First-principles data

| Compound | Symmetry | Case | Functional | Volume [Å³/atom] | experimental value |
|---|---|---|---|---|---|
| PbSnS2 | P-3m1, No. 164 | - | r2SCAN meta-GGA | 26.0 | - |
| NiPdCaP2 | I-4m2, No. 119 | - | r2SCAN meta-GGA | 15.4 | - |
| Al3InN3As | R3m, No. 160 | +0.75% isotropic strain within the (0001) plane | DFT-LDA | 14.0 | - |
| Zn5BeSSe5 | Pm, No. 6 | P = 1 GPa | DFT (PBEsol) | 20.6 | - |
| foordite (tin niobate) | - | - | mBEEF | 13.2 | volume 12.87 Å³/atom (diffraction) |
| Na2KP | Immm, No. 71 | - | r2SCAN meta-GGA | 23.1 | - |
| Bi2Ag2RbNa2K | Pm, No. 6 | - | r2SCAN meta-GGA | 33.1 | - |
| NbZrBa2O6 | Fm-3m, No. 225 | P = 2 GPa | DFT (PBEsol) | 13.9 | - |
| C2ClNO | P-1, No. 2 | P = 1.5 GPa | r2SCAN+D3(BJ) | 15.2 | - |
| ZrTa2W3 | P2/m | - | MACE-MPA-0 (machine-learned potential) | 17.5 | - |
| Co3PdSi4 | R3, No. 146 | - | r2SCAN meta-GGA | 11.4 | - |
| Ca3Ba3SeS5 | Cm, No. 8 | - | DFT (PBEsol) | 27.3 | - |